SnSiS4 [C2, No. 5]; DFT-LDA; computed smallest direct gap 1.611 eV
InCu2Co [P4mm, No. 99]; PET-OMat-S (machine-learned potential); energy of formation 0.2 eV/atom
antiperovskite MgCCo3 [Pm-3m]; DFT (PBE); density 6.598 g/cm³; mean distance to the nearest neighbour 2.042 Å; lattice constant a 3.771 Å; mean distance from the Co site to its 2 nearest neighbours 1.886 Å; vs lab value: a = 3.802 Å (powder X-ray diffraction)
NiFe4 [I4/mmm, No. 139]; MEAM (force field); lowest optical phonon at the zone centre (negative if imaginary) 165.2 cm⁻¹
omeiite (OsAs2) [Pnnm, No. 58]; DFT (PBE); computed band gap 0.6 eV; vs lab value: optical gap = 0.9 eV (298 K, approximate, diffuse reflectance)
WSeTe [P3m1]; DFT-LDA; volume 22 Å³/atom
Zn2HgCd3S6 [Cm, No. 8]; Stillinger-Weber (force field) (remark: without LO-TO splitting); top optical phonon 434 cm-1
Ir6TiBaSi4 [P6/mmm, No. 191]; SCAN (remark: doubtful: it includes the strain energy of another functional's geometry); energy of formation -0.6 eV/atom
NaGaH4 [P42/nmc]; AM05; mean electron mass 0.45 m_e
BiSbTe2 [P3m1, No. 156], biaxially strained by -3.6% in the (0001) plane; PBE+D3(BJ); mean in-plane stress, positive in tension -2.660 GPa
SnGeO4 [Cmmm, No. 65]; DFT (PBE); volume 11 Å³/atom
ZrAl2SrO6 [I-42m, No. 121]; MACE-MPA-0+D3(BJ) (machine-learned potential); lowest optical phonon at the zone centre (negative if imaginary) -237.3 cm⁻¹